Volume: calculated and measured

### L12 FePt3 (Pm-3m)
| source | value | notes |
|---|---|---|
| r2SCAN | 14.65 Å³/atom | calculated |
| PET-OMATPES (a learned potential that was trained on r²SCAN), at its own relaxed structure and not DFT's | 14.71 Å³/atom | calculated |
| PBEsol | 14.32 Å³/atom | calculated |
| HSE06 | 14.74 Å³/atom | calculated |
| LDA | 13.96 Å³/atom | calculated |
| measured | 14.42 Å³/atom | diffraction |

### B1 ErAs
| source | value | notes |
|---|---|---|
| PBEsol | 23.38 Å³/atom | calculated |
| MS2 | 23.46 Å³/atom | calculated |
| SevenNet-0 (machine-learned potential) | 24.05 Å³/atom | calculated |
| r2SCAN | 23.72 Å³/atom | calculated |
| PBE | 24.78 Å³/atom | calculated |
| measured | 23.54 Å³/atom | diffraction |

### CePO4 (P21/c)
| source | value | notes |
|---|---|---|
| PBE0 | 12.61 Å³/atom | calculated |
| LDA | 11.93 Å³/atom | calculated |
| r2SCAN | 12.59 Å³/atom | calculated |
| HSE06 | 12.62 Å³/atom | calculated |
| PBE | 12.92 Å³/atom | calculated |
| measured | 12.50 Å³/atom | diffraction |
| measured | 12.48 Å³/atom | diffraction |

### TbPtGa (Pnma)
| source | value | notes |
|---|---|---|
| r2SCAN | 19.47 Å³/atom | calculated |
| measured | 19.24 Å³/atom | diffraction |

### (NH3OH)N5·2H2O (P21/c)
| source | value | notes |
|---|---|---|
| HSE06+D3 | 9.13 Å³/atom | calculated |
| measured | 9.18 Å³/atom | 173 K, diffraction |

### C6H6CdN8O4 (C2/c)
| source | value | notes |
|---|---|---|
| r²SCAN+rVV10 | 10.56 Å³/atom | calculated |
| measured | 10.92 Å³/atom | 296 K, diffraction |
| measured | 10.92 Å³/atom | 293 K, diffraction |

### YbPd3 (Pm-3m)
| source | value | notes |
|---|---|---|
| PBEsol | 16.48 Å³/atom | calculated |
| HSE06 | 17.51 Å³/atom | calculated |
| r2SCAN | 16.92 Å³/atom | calculated |
| LDA | 15.31 Å³/atom | calculated |
| PET-OMat-S (machine-learned potential) | 17.09 Å³/atom | calculated |
| measured | 17.04 Å³/atom | diffraction |
| measured | 16.48 Å³/atom | diffraction |
| measured | 16.41 Å³/atom | diffraction |
| measured | 16.44 Å³/atom | diffraction |

### Pb4Cu(SO4)2(OH)6 (P-1)
| source | value | notes |
|---|---|---|
| r²SCAN+rVV10 | 11.9 Å³/atom | calculated |
| r²SCAN+U | 12.24 Å³/atom | calculated |
| r2SCAN | 12.24 Å³/atom | calculated |
| measured | 12.11 Å³/atom | diffraction |

### KIO3 (P1)
| source | value | notes |
|---|---|---|
| PBE+D3 | 18.37 Å³/atom | calculated |
| r2SCAN | 17.74 Å³/atom | calculated |
| PBE | 18.69 Å³/atom | calculated |
| measured | 17.76 Å³/atom | diffraction |
| measured | 17.78 Å³/atom | diffraction |

### NaCaAsO4 (Pnma)
| source | value | notes |
|---|---|---|
| SevenNet-0 (machine-learned potential) | 14.89 Å³/atom | calculated |
| PET-OMat-S (machine-learned potential) | 14.87 Å³/atom | calculated |
| PBE | 14.78 Å³/atom | calculated |
| r2SCAN | 14.21 Å³/atom | calculated |
| measured | 14.32 Å³/atom | 173 K, diffraction |

### (N2Se2S)(CF3SO3) (P21/c)
| source | value | notes |
|---|---|---|
| r²SCAN+rVV10 | 15.15 Å³/atom | calculated |
| HSE06+D3 | 15.47 Å³/atom | calculated |
| measured | 15.96 Å³/atom | diffraction |

### C24H16N2 (Cm)
| source | value | notes |
|---|---|---|
| r²SCAN+rVV10 | 9.24 Å³/atom | calculated |
| measured | 9.63 Å³/atom | 120 K, diffraction |